{"compound": "hcp yttrium", "space_group": "P63/mmc, No. 194", "measured": "volume = 33.79 Å³/atom (diffraction)", "method": "DFT (PBE)", "average volume per atom [Å³ per atom]": 33}
{"compound": "zinc-blende InP", "space_group": "F-43m", "system": "at 4 GPa", "measured": "InP (F-43m) at ambient pressure: volume = 25.27 Å³/atom (diffraction)", "method": "PET-MAD-S 1.6 (machine-learned potential)", "average volume per atom [Å³ per atom]": 24}
{"compound": "fluorite-type platinum dialuminide", "space_group": "Fm-3m, No. 225", "measured": "volume = 17.20 Å³/atom (diffraction)", "method": "PET-OMAD-S (machine-learned potential)", "average volume per atom [Å³ per atom]": 17}
{"compound": "ScIn2AlN4", "space_group": "Cmmm, No. 65", "method": "DFT-LDA", "average volume per atom [Å³ per atom]": 11}
{"compound": "CdSnS2", "space_group": "P-4m2, No. 115", "method": "rev-vdW-DF2", "average volume per atom [Å³ per atom]": 30}
{"compound": "hcp zinc", "measured": "volume = 15.21 Å³/atom (diffraction)", "method": "DFT (r2SCAN)", "average volume per atom [Å³ per atom]": 14}
{"compound": "CuAu-ordered GaAlAs2", "space_group": "P-4m2", "method": "GFN1-xTB (tight binding)", "average volume per atom [Å³ per atom]": 23}
{"compound": "OsO2", "space_group": "P42/mnm", "system": "at 15 GPa", "measured": "OsO2 (P42/mnm) at ambient pressure: volume = 10.75 Å³/atom (diffraction)", "method": "DFT (PBEsol)", "average volume per atom [Å³ per atom]": 10}
{"compound": "Mg4RhAu3", "space_group": "Im-3m, No. 229", "method": "PET-OMAD-S (machine-learned potential)", "average volume per atom [Å³ per atom]": 16}
{"compound": "zinc-blende CdSe", "space_group": "F-43m", "measured": "CdSe (P63mc): volume = 28.05 Å³/atom (diffraction)", "method": "rSCAN", "average volume per atom [Å³ per atom]": 29}
{"compound": "hcp magnesium metal", "measured": "volume = 23.24 Å³/atom (diffraction)", "method": "DFT (PBE)", "average volume per atom [Å³ per atom]": 23}
{"compound": "w-BN", "space_group": "P63mc", "system": "at 2.5 GPa", "measured": "BN (F-43m) at ambient pressure: volume = 5.91 Å³/atom (diffraction)", "method": "DFT (r2SCAN)", "average volume per atom [Å³ per atom]": 6}
{"compound": "InAlP2", "space_group": "P3m1", "system": "-3% biaxial strain in the (0001) plane", "method": "DFT (PBEsol)", "average volume per atom [Å³ per atom]": 22}
{"compound": "CaAlSiH", "space_group": "P3m1, No. 156", "system": "-1% (0001) biaxial strain", "method": "PBEsol+D3", "average volume per atom [Å³ per atom]": 16}
{"compound": "Tl2NaRhF6", "space_group": "Fm-3m", "measured": "volume = 15.49 Å³/atom (diffraction)", "method": "DFT (PBEsol)", "average volume per atom [Å³ per atom]": 15}
{"compound": "W2RuCu", "space_group": "I4/mmm, No. 139", "method": "DFT (PBE)", "average volume per atom [Å³ per atom]": 15}